Simulation summary

rVV10 run on PdSe (R-3m) finished: volume = 20 Å³ per atom [measured: PdSe (P42/mbc): volume = 19.50 Å³/atom (153 K, diffraction)]
r²SCAN run on ordered Mg0.2Cd0.4Zn0.4O (P1, No. 1), Cm order finished: volume = 13 Å³ per atom